Calculated properties

crystal & space group & case & method & remark & result & lab value \\
\hline
NbTi$_{7}$Hf$_{15}$AuO$_{48}$ & Cmm2 & - & r²SCAN & - & calculated density 7.86 g/cm3; energy above the convex hull of competing phases 71 meV/atom; cohesive energy per atom 7.23 eV per atom & - \\
SnLa$_{3}$CsTe$_{3}$ & Pmmn & - & r2SCAN+rVV10 & - & mean atomic volume 38.8 Å³ per atom & - \\
TiHf$_{6}$N$_{8}$ & Fm-3m & - & PBEsol & - & mean atomic volume 11.7 Å³ per atom & - \\
YGaTe & P-3m1 & - & r2SCAN+rVV10 & - & magnetic moment per atom 0.00 μB per atom & - \\
Na3SbO & Cmc21 & (110) surface & r2SCAN+rVV10 & - & surface energy 0.48 J m⁻² & - \\
V$_{2}$TiC & Cmcm & - & r²SCAN & - & elongation of the equilibrium morphology 1.03; equilibrium morphology flatness 1.1; fraction of the Wulff shape covered by the predominant {hkl} family 20 %; average surface energy of the equilibrium crystal shape 2.76 J m⁻²; E$_{f}$ of a 5 nm nanoparticle -0.192 eV per atom; equilibrium morphology sphericity 0.97 & - \\
Ca$_{3}$Te$_{2}$Se & P6$_{3}$/mmc & - & r2SCAN+rVV10 & - & magnetic moment per atom 0.00 μB per atom & - \\
La$_{2}$TlKSe$_{4}$ & P2/m & - & r2SCAN+rVV10 & - & modulus of rigidity (G) 22 GPa; tensile modulus 55 GPa & - \\
Na2Hf6P3Te6 & P-31m & - & r2SCAN+rVV10 & - & formation energy per atom -1.21 eV per atom & - \\
AlCaBO$_{4}$ & Pnma & (010) surface & r²SCAN & - & surface energy 1.29 J m⁻² & - \\
La$_{4}$O$_{4}$TeSe & P4/mmm & (001) surface, terminated at a different atomic plane & r²SCAN & may be polar & surface energy 1.66 J m⁻² & - \\
SnAu$_{6}$Pd$_{3}$ & Cmmm & - & r2SCAN+rVV10 & - & formation energy per atom -0.20 eV per atom & - \\
IrCaGe & P4/nmm & (001) surface & r²SCAN & - & surface energy 0.50 J m⁻² & - \\
Ti$_{8}$O$_{15}$ & C2/m & - & r²SCAN & - & B$_{0}$ 90 GPa & - \\
AgInC$_{2}$O$_{6}$ & P6$_{3}$/m & - & r2SCAN+rVV10 & - & mean atomic volume 11.7 Å³ per atom & - \\
Sn$_{4}$HfMg$_{4}$GeF$_{30}$ & P1 & - & r²SCAN & - & modulus of rigidity (G) 25 GPa; tensile modulus 55 GPa & - \\
InGa$_{3}$B$_{4}$O$_{12}$ & C2/c & - & r2SCAN+rVV10 & - & CBM effective mass 0.54 m₀ & - \\
Hf$_{6}$Ge$_{7}$Se$_{7}$ & P2/c & - & r2SCAN+rVV10 & - & elongation of the equilibrium morphology 1.03; equilibrium morphology flatness 2.01; fraction of the Wulff shape covered by the predominant {hkl} family 47 %; average surface energy of the equilibrium crystal shape 0.85 J m⁻²; E$_{f}$ of a 5 nm nanoparticle -0.811 eV per atom; equilibrium morphology sphericity 0.84 & - \\
WO$_{3}$ & P-3 & - & r²SCAN & - & mean atomic volume 14.3 Å³ per atom & WO3 (P21/c): volume 13.24 Å³/atom (diffraction) \\
Au$_{4}$CuTa$_{5}$ & Cmmm & (001) surface & PBEsol & - & surface energy 1.92 J m⁻² & - \\
Al$_{24}$Pt$_{9}$Y$_{4}$ & Amm2 & - & r²SCAN & - & calculated density 7.32 g/cm3; energy above the convex hull of competing phases 7 meV/atom; cohesive energy per atom 5.15 eV per atom; total density of states (TDOS) at E$_{F}$ 0.16 per eV per atom & - \\
Mo$_{7}$HgSi$_{14}$N$_{28}$ & P-6 & - & the study of doping limits (r2SCAN+rVV10, against HSE06's band edges) & - & n-type doping limit below the conduction band minimum -0.97 eV; p-type doping limit above the VBM -1.34 eV; higher of the two doping limits, each measured into the gap from its band edge -0.97 eV & - \\
W$_{7}$Sc$_{2}$ & I4/mmm & spin polarisation off & r2SCAN+rVV10 & - & mean atomic volume 16.8 Å³ per atom & - \\
AlGaF$_{6}$ & Fm-3m & - & r²SCAN & - & mean atomic volume 12.4 Å³ per atom & - \\
Tc$_{2}$TiN$_{4}$ & Pnnm & - & r²SCAN & - & mean atomic volume 10.4 Å³ per atom & - \\
Al18AsN17 & Fmm2 & - & r2SCANh & - & mean atomic volume 10.9 Å³ per atom & - \\
AlPt$_{2}$Sr$_{2}$ & C2/c & - & r²SCAN & - & average surface energy of the equilibrium crystal shape 0.84 J m⁻²; fraction of the Wulff shape covered by the predominant {hkl} family 25 %; equilibrium morphology flatness 1.04; elongation of the equilibrium morphology 1.1; equilibrium morphology sphericity 0.95; E$_{f}$ of a 5 nm nanoparticle -0.813 eV per atom & - \\
Ac$_{7}$BaSb$_{5}$Te$_{2}$Se & R3m & - & r2SCAN+rVV10 & - & B$_{0}$ 52 GPa & - \\
RuSr$_{12}$Ge$_{3}$H$_{6}$O$_{4}$ & Im-3 & - & r²SCAN & - & calculated density 4.62 g/cm3; energy above the convex hull of competing phases 35 meV/atom; cohesive energy per atom 3.85 eV per atom & - \\
Ca3CdSe4 & Pm-3m & - & r2SCAN+rVV10 & - & calculated density 4.55 g/cm3; energy above the convex hull of competing phases 36 meV/atom; cohesive energy per atom 4.25 eV per atom & - \\
BiAsO$_{3}$ & P2$_{1}$/c & - & r²SCAN & - & calculated density 6.40 g/cm3; energy above the convex hull of competing phases 34 meV/atom; cohesive energy per atom 4.04 eV per atom & - \\
Hf2AlB6 & P6/mmm & - & r²SCAN & - & calculated density 8.77 g/cm3; energy above the convex hull of competing phases 62 meV/atom; cohesive energy per atom 6.61 eV per atom; total density of states (TDOS) at E$_{F}$ 0.13 per eV per atom & - \\